First-principles data

According to LDA, a two-dimensional (2D) nanosheet of SnSSe in P3m1 (4L) has a cleavage energy E_cl of 0.18 J/m².

At the MACE-MPA-0 (machine-learned potential) level, V_C (q = 0) (site 1 of 3) in Si6C5Ge in Pmm2 (pure-element reservoirs, 48-atom supercell) shows a defect formation energy of 2.59 eV.

At the PBEsol level, V_Mg (q = 0) (site 1 of 3) in Mg5CdO6 in C2/m (supercell of 24 atoms) shows a mean radial shift ⟨Δr⟩ of the defect's first neighbours (negative if inward) of 0.128 Å and a max. displacement of host atoms of 0.158 Å.

According to PBE, the (110) surface of diamond cubic Si in Fd-3m (7.7 Å film, hydrogen-capped) has a valence band maximum below the vacuum level of 4.78 eV.

According to LDA, Ge5Si in Imm2 has a theoretical lowest direct bandgap of 0.848 eV.

At the PBE level, the LiTiO2(100) surface in I4_1/amd (4.1 Å thick film) shows a work function φ of 1.87 eV.

According to r2SCAN, a two-dimensional (2D) nanosheet of HfZrSnS6 has an electron affinity of 5.41 eV.

According to PW91, the (010) surface of HfTiSi2 in P21/m (9.2 Å film) has a theoretical bandgap energy of 0.00 eV.

According to LDA, the HfNb2TiC4(010) surface in C2/m (4.7 Å thick film) has a work function φ of 4.17 eV.

At the HSE06@PBE level, a sheet of 2H-WTe2 in P63/mmc (2 layers) shows an electron affinity of 3.34 eV.

At the PBEsol level, a (111) thin film of elemental iron (Fe) (≈8 Å thick, Fe → Co substitution at the outermost Fe sites) (remark: doubtful) shows a mean distance to the closest neighbouring atom of 2.407 Å, an out-of-plane distance between the outermost atoms of 6.095 Å and a separation between a replacement atom and the closest atom in the rest of the thin film of 2.443 Å.

According to PBEsol+D3(BJ), the Ga2NP(11-20) surface in P3m1 (5.3 Å thick film) (remark: doubtful: it includes the strain energy of another functional's geometry) has a γ_surf of 1.12 J/m².

At the MACE-MPA-0 (machine-learned potential) level, InGa5P6 in Cm shows a ΔH_f of -0.38 eV/atom.

According to PBEsol, the alpha-NaFeO2-type potassium bismuth disulfide(11-20) surface (6.1 Å thick film) has a valence band maximum below the vacuum level of 4.24 eV.

According to PBEsol, CsGdCdTe3 in Cmcm has an a of 4.486 Å, a unit-cell edge length b of 16.78 Å and a unit-cell parameter c of 11.69 Å. Experimentally, it has a = 4.512, b = 16.783, c = 11.818 Å (293 K, diffraction, on the paper's own axes).

According to PBE, the AuNiPdSn(11-20) surface in P3m1 (6.0 Å thick film) (remark: doubtful) has a density of states within about 0.2 eV of the Fermi energy of 0.775 states/eV per atom.

According to PBEsol, a neutral Sn vacancy (site 2 of 2) in MgCdSn2O6 in R3 (40-atom cell) has a M_tot per cell of 4 μ_B and a largest on-site spin moment of 0.442 μ_B.

At the PET-OMat-S (machine-learned potential) level, the WGeSi(100) surface in I4mm (4.9 Å thick film) shows a γ_surf of 2.00 J/m².

At the HSE06+D3(BJ) level, Li2VAlO4 in Pmmn shows a largest on-site spin moment of 1.464 μ_B.

At the PBE level, Sn2GeSi9 in P31m shows a ΔH_f of 0.11 eV/atom.

According to PBE, V_N (q = 0) in dibarium nitride (Ba2N) in R-3m (supercell of 36 atoms) has a density of states within about 0.4 eV of the Fermi energy of 0.642 states/eV per atom.

According to MACE-MPA-0 (machine-learned potential), the MoFeP(100) surface in Pnma (8.8 Å thick film) has a γ_surf of 2.72 J/m².

According to revTPSS, TiTaMo2Si8 in C222 has a density of states within about 0.4 eV of the Fermi energy of 0.370 states/eV per atom.

According to LDA, O_i (q = 0) in matlockite-type CaFBr (pure-element reservoirs, 24-atom supercell) (remark: doubtful: it includes the strain energy of another functional's geometry) has a defect formation energy of -0.01 eV.